Computed values

crystal  symmetry  case  theory  remark  result  observed
SiN3Cl  P21/m  -  r²SCAN  without LO-TO splitting  ω_max(Γ) 2200 cm^-1  -
InGa₄Sb₅  #119  -  r²SCAN  -  cell parameter a 4.394 angstrom; cell parameter along the c axis 31.14 angstrom; theoretical density 5.538 g/cm3; mean nearest-neighbor separation 2.679 angstrom  -
Cu3Au-type Pd₃Sn  -  +2.4% biaxial strain in the (001) plane  GGA-PBEsol  -  strain energy per atom 10.09 meV per atom; mean biaxial stress (tension positive) 4.505 GPa  -
In2PbCl2Br2  C2/m  -  SCAN+rVV10  -  average volume per atom 33.0 Å3/atom  -
Ag₃AuSe₂  #155  +2% uniaxial strain along [11-20], other dimensions held  GGA-PBEsol  -  calculated energy gap 0.00 eV  unstrained Ag3AuSe2 (I4132): band gap 0.9 eV (powder, diffuse reflectance)
In₃GaP₂Sb₂  #8  at 3 GPa  MACE-MPA-0 (machine-learned potential)  -  frequency of the lowest Γ-point optical mode (negative values denote imaginary frequencies) 39.48 cm^-1  -
HfV₃C₄  #221  -  HSE  -  frequency of the lowest Γ-point optical mode (negative values denote imaginary frequencies) 184.2 cm^-1  -
Ba₃MgAg₂  #123  on the lattice of Ca3MgAg2  GGA-PBEsol  -  DOS near EF (about ±0.2 eV) 0.946 states/eV per atom; polarization-averaged intraband plasma energy 4.514 eV; free-carrier plasma energy in the ab plane 4.509 eV; ωp ∥ c 4.523 eV; direction-averaged ρλ 11.78 10⁻¹⁶ Ω m²; product of resistivity and electron mean free path in the ab plane 11.63 10⁻¹⁶ Ω m²  -
ZnAt₂  #164  -  HISS+SOC  -  calculated energy gap 1.50 eV  -
In₂LuAlS₆  #146  -  optB88-vdW  -  average volume per atom 21.7 Å3/atom  -
Sc₃ZrN₄  #65  -  r²SCAN  -  DOS near EF (about ±0.2 eV) 0.144 states/eV per atom  -
TlBiS2  R-3m  -  r²SCAN+rVV10+SOC  doubtful: the gap is so narrow that the bands may be crossed or inverted  calculated energy gap 0.08 eV  band gap 0.4 eV